Computed values

formula	symmetry	system	measured	theory	remark	calculated band gap [eV]
MgNa2Br2Cl2	Pbam, #55	-	-	G0W0 with spin-orbit coupling	-	7.14
Tl6Te3S	P21/c	-	-	hybrid DFT (HSE06)	-	0.54
Lu7Y8MnO32	P1, #1	-	-	hybrid DFT (HSE06)	-	3.12
TcNb7Li24O32	Cm, #8	-	-	hybrid DFT (HSE06)	-	2.04
δ-V2LiO5	-	-	-	hybrid DFT (HSE06)	-	1.24
wurtzstannite HgCu2GeS4	-	-	band gap = 1.6 eV (high-temperature orthorhombic)	r2SCAN+rVV10	-	0.38
Er2SrO4	Pnma, #62	-	-	hybrid DFT (HSE06)	4f levels left out	5.34
Al2BaTe4	P4/nbm, #125	-	-	HSE06+D3	-	2.12
TiBaN2	P4/nmm, #129	start: r²SCAN	-	GW (G0W0 from r2SCAN)	-	1.87
Zn2SeS	P-4m2	-	-	G0W0 with spin-orbit coupling	-	3.01
AlCr4S8	F-43m	-	-	hybrid DFT (HSE06)	-	0.00
HfZn4Cd11Te16	I-42m, #121	-	-	hybrid DFT (HSE06)	-	0.00
Ag5YBa2S6	C2/m, #12	-	-	TASK	-	2.39
BiInTe3	P21/m	-	-	hybrid DFT (HSE06)	-	0.70
PtRb2As2	Cmcm, #63	-	-	hybrid DFT (HSE06)	-	1.18
MgCu2SiTe4	I-42m, #121	-	-	DD-RSH-CAM with spin-orbit coupling	-	1.59
chalcopyrite ZnSiAs2	-	-	band gap = 1.74 eV (chalcopyrite, 298 K, pseudodirect)	r2SCAN+rVV10	-	1.36
V4Nb4Ba7NaO24	Cm, #8	-	-	hybrid DFT (HSE06)	-	1.96
ZnGeAsP	Cc, #9	-	-	DFT (r2SCAN)	-	1.16
orthorhombic Sr2Si	Pnma, #62	-	-	an optimally tuned hybrid with spin-orbit coupling	-	0.72
Ti3Bi3LaO12	Pc, #7	-	-	DD-RSH-CAM with spin-orbit coupling	-	4.33
Ba4SrHf5O15	R-3m	-	-	hybrid DFT (HSE06)	-	5.21
Na4(AsO4)(OH)	Pnma	-	-	hybrid DFT (HSE06)	-	5.53
InKSb4	Pnma, #62	-	-	hybrid DFT (HSE06)	-	0.71
MgAlSi	Pnma	-	-	DFT (PBEsol)	-	0.00
AlZnON	Pca21, #29	-	-	evGW0	-	4.66
Nb32Mg15CaO96	C2, #5	-	-	DFT (r2SCAN)	-	4.13
ZnAuLaP2	Cm, #8	-	-	DFT (r2SCAN)	-	0.00
TiGa7Ag8O16	R-3m, #166	-	-	hybrid DFT (HSE06)	-	0.35
Ag2CdSnTe4	I-42m	-	-	hybrid DFT (HSE06)	-	0.61
GaS	R-3m, #166	-	GaS (3-layer polytype, R-3m): band gap = 2.55 eV (film, room-temperature photoluminescence)	hybrid DFT (HSE06)	-	2.38
Hf3ZrO8	P1	-	-	hybrid DFT (HSE06)	-	5.80